Cr2PAs (P-6m2), at 6 GPa / optB88-vdW / magnetic moment 1.0 Bohr magnetons per atom
Sr₂IrPdO₆ (I4/m, no. 87) / optB88-vdW / magnetic moment 0.2 Bohr magnetons per atom
CdMnTi₂O₆ (R3, no. 146) / LDA+U / magnetic moment 0.5 Bohr magnetons per atom
AgInCr₄Se₈ (F-43m, no. 216) / LDA / magnetic moment 0.8 Bohr magnetons per atom
rutile MoO2 (P42/mnm), at 5 GPa, started as P-421m / GGA-PBE / magnetic moment 0.7 Bohr magnetons per atom
VTe₂ (vanadium ditelluride), 2D slab / LDA / magnetic moment 0.2 Bohr magnetons per atom
NaVO₂ (R-3m, no. 166), ε_biax = +1.5% in the (001) plane / GGA-PBEsol (remark: not the ground state) / magnetic moment 0.5 Bohr magnetons per atom
AlVTe₄, 2D slab, isotropic in-plane strain of -1.6% / GGA-PBEsol / magnetic moment 0.2 Bohr magnetons per atom
Ti₃Fe₃Sn₂ (P-6m2, no. 187), with the lattice vectors of Mn₃Fe₃Sn₂ / revTPSS / magnetic moment 0.4 Bohr magnetons per atom
VSnSe4 (P-3m1), +0.75% biaxial strain in the (0001) plane / PBE+D3(BJ) / magnetic moment 0.2 Bohr magnetons per atom
GdRu₂ (Fd-3m, no. 227), ε_biax = +2.4% in the (001) plane / LDA / magnetic moment 2.3 Bohr magnetons per atom; vs lab value: unstrained GdRu2 (MgZn2 type, P63/mmc): saturation moment per atom = 2.1 μB (0 K)
Mn (manganese) (Im-3m, no. 229) / GGA-PBE (remark: not the ground state) / magnetic moment 0.9 Bohr magnetons per atom
Na2MnGe3O9 (P63/m) / PBE+U / magnetic moment 0.0 Bohr magnetons per atom
WVSe₄ (P-6m2, no. 187) / LDA / magnetic moment 0.1 Bohr magnetons per atom
HfV₃O₈ (Immm, no. 71), under 3 GPa pressure / GGA-PBE / magnetic moment 0.2 Bohr magnetons per atom
NiFe (P2/m, no. 10), shear strain of +0.75% between the [100] and [010] directions / GGA-PBE / magnetic moment 1.6 Bohr magnetons per atom; vs lab value: unstrained Fe0.5Ni0.5 (alloy, Fm-3m): saturation moment per atom = 1.65 μB (magnetisation)
MnTe (manganese telluride) (P6₃/mmc, no. 194), -2% [11-20] uniaxial strain / GGA-PBEsol (remark: not the ground state; doubtful) / magnetic moment 1.8 Bohr magnetons per atom
HfCrN₂ (P-3m1, no. 164) / WC / magnetic moment 0.6 Bohr magnetons per atom
CaMnSiO₅ (C2/c, no. 15) / r²SCAN / magnetic moment 0.4 Bohr magnetons per atom
Fe₄Ir₂PtNi (C2/m, no. 12) / GGA-PBEsol / magnetic moment 1.4 Bohr magnetons per atom
MnTiO₃ (manganese titanate) (R3c, no. 161) / r²SCAN (remark: not the ground state) / magnetic moment 1.0 Bohr magnetons per atom
FePtNi2 (R-3m) / vdW-DF / magnetic moment 1.1 Bohr magnetons per atom
MnFe₂ (C2/m, no. 12), ε_biax = -1.6% in the (010) plane / GGA-PBEsol / magnetic moment 0.0 Bohr magnetons per atom
ZrV₃N₄ (Pm-3m, no. 221), with the lattice vectors of Hf₃ZrN₄ / GGA-PBEsol / magnetic moment 0.6 Bohr magnetons per atom
B2 TiCo (Pm-3m, no. 221) / GGA-PBE / magnetic moment 0.4 Bohr magnetons per atom
Pb2CuWO6 (I4/m), +1% uniaxial strain along [001] / GGA-PBEsol / magnetic moment 0.1 Bohr magnetons per atom
TaCrN₂ (P3m1, no. 156), alternating spin-up and spin-down (10-10) planes / GGA-PBEsol / magnetic moment 0.0 Bohr magnetons per atom
Ag₅CoSi₂O₈ (C2, no. 5) / r²SCAN / magnetic moment 0.2 Bohr magnetons per atom
Y₅Co₂In₄ (Pbam, no. 55) / GGA-PBE / magnetic moment 0.0 Bohr magnetons per atom
Mn₂FeVO₆ (P4/mmm, no. 123) / GGA-PBEsol / magnetic moment 1.2 Bohr magnetons per atom
SrFe3Ti4O12 (Im-3) / PBE+U / magnetic moment 0.6 Bohr magnetons per atom
MnFe2Ni3 (P4/mmm) / r²SCAN+rVV10 / magnetic moment 1.8 Bohr magnetons per atom